First-principles data

| Compound | Space group | System | Theory | Remark | Result | experiment |
|---|---|---|---|---|---|---|
| AlB2-type ScB2 | P6/mmm | - | TM | - | formation energy -0.88 eV per atom | formation enthalpy -307 kJ/mol (298 K, solute-solvent drop calorimetry) |
| Pt2Ni | Cmcm, #63 | - | MACE-MPA-0 (machine-learned potential) | - | average volume per atom 14.3 Å³ per atom | - |
| Ag2BiGaSe4 | P-1, #2 | chemically ordered, P-1 | r²SCAN | - | conduction-band effective mass 0.30 m_e | - |
| Ca2NbIrO6 | Fm-3m | - | GGA-PBEsol | doubtful | conduction-band effective mass 0.85 m_e | - |
| HfZrMo2N4 | P3m1 | - | r2SCAN+D3(BJ) | - | DOS near E_F (about ±0.2 eV) 0.414 states/eV per atom | - |
| sodium oxide | Fd-3m, #227 | (111) biaxial strain, ε = -1% | GGA-PBEsol | - | strain energy per atom 0.473 meV/atom; mean in-plane normal stress in the tension-positive convention -0.184 GPa | - |
| Mn2GeI6 | C2/m | - | rVV10 | - | lowest Γ-point phonon frequency excluding acoustic modes (imaginary reported as negative) 37.51 cm-1 | - |
| Pt5Ni2 | I4/mmm | - | PBEsol+DMFT | - | max. long-lived d moment (PM state) 0.352 μB; highest instantaneous on-site magnetic moment of the d electrons 1.042 μB; quasiparticle mass renormalisation 1.425 | - |